Calculated properties

AuFPbTe [P4/nmm] by BEEF-vdW (remark: without LO-TO splitting) -> ω_max(Γ) 200 cm^-1
InSSb [C2/m] by MACE-MPA-0+D3(BJ) (machine-learned potential) (remark: without LO-TO splitting) -> ω_max(Γ) 275 cm^-1
C2La3Si2 [I4/mmm] by DFT-r2SCAN (remark: without LO-TO splitting) -> ω_max(Γ) 776 cm^-1
Ni2Sb2Zr [I4/mmm] by DFT-PBEsol (remark: without LO-TO splitting) -> ω_max(Γ) 237 cm^-1
SSeTi, free-standing 2D crystal, +4% uniaxial strain in its plane, at right angles to a shortest lattice vector, other dimensions held by GFN1-xTB (tight binding) (remark: without LO-TO splitting) -> ω_max(Γ) 294 cm^-1
CoGeNi2 [P4/mmm] by r²SCAN+rVV10 (remark: doubtful; without LO-TO splitting) -> ω_max(Γ) 289 cm^-1
Ni3PdAu4Bi8 [P-3m1] by PET-OMat-S (machine-learned potential) (remark: without LO-TO splitting) -> ω_max(Γ) 186 cm^-1
Ge2O6Zr [P-31m] by MACE-MPA-0 (machine-learned potential) (remark: without LO-TO splitting) -> ω_max(Γ) 706 cm^-1
Hg2SeSn2Te3 [I4/mmm] by PET-OMAD-S (machine-learned potential) (remark: without LO-TO splitting) -> ω_max(Γ) 117 cm^-1
Au8Ta [I4/mmm] by EAM (force field) (remark: doubtful: it relaxed to a cell whose proportions differ from the given one's by over 8%; without LO-TO splitting) -> ω_max(Γ) 129 cm^-1
Mo3Pt5 [Cmmm] by SevenNet-0 (machine-learned potential) (remark: without LO-TO splitting) -> ω_max(Γ) 175 cm^-1
Al3PtRu2 [Cmmm] by MACE-MPA-0 (machine-learned potential) (remark: without LO-TO splitting) -> ω_max(Γ) 333 cm^-1
MnCu4ZnGaSn [P4/mmm] by DFT-PBEsol (remark: without LO-TO splitting) -> ω_max(Γ) 245 cm^-1
Cd3Mg5Se4Te4 [R3m] by PET-OMat-S (machine-learned potential) (remark: without LO-TO splitting) -> ω_max(Γ) 298 cm^-1
C18H10O4 [P-1] by rVV10 (remark: without LO-TO splitting) -> ω_max(Γ) 3120 cm^-1
Ag3La2Ni3Sr [P-62m] by PET-OMat-S (machine-learned potential) (remark: without LO-TO splitting) -> ω_max(Γ) 206 cm^-1
Cd7HgSeTe7 [Pmm2] by SevenNet-0 (machine-learned potential) (remark: without LO-TO splitting) -> ω_max(Γ) 155 cm^-1
AgAu2Pb [Cmc21] by DFT-HSE06 (remark: without LO-TO splitting) -> ω_max(Γ) 139 cm^-1
LiNdSe2 [R-3m] by DFT-PBEsol (remark: without LO-TO splitting) -> ω_max(Γ) 239 cm^-1
Au3PS4 [P-43m] by DFT-r2SCAN (remark: without LO-TO splitting) -> ω_max(Γ) 423 cm^-1
CoIr2Ta [Ama2] by DFT-HSE06 (remark: without LO-TO splitting) -> ω_max(Γ) 244 cm^-1
pseudocubic P4Si3 [P-43m] by DFT-PBEsol (remark: without LO-TO splitting) -> ω_max(Γ) 505 cm^-1; vs measured: P4Si3 (P-43m): highest zone-centre phonon 494 cm⁻¹ (nanostructure, infrared absorption)
CaKO6Ta2 [Fm-3m] by DFT-PBEsol (remark: without LO-TO splitting) -> ω_max(Γ) 879 cm^-1
BrInSe [P6_3mc] by PBEsol+D3 (remark: without LO-TO splitting) -> ω_max(Γ) 224 cm^-1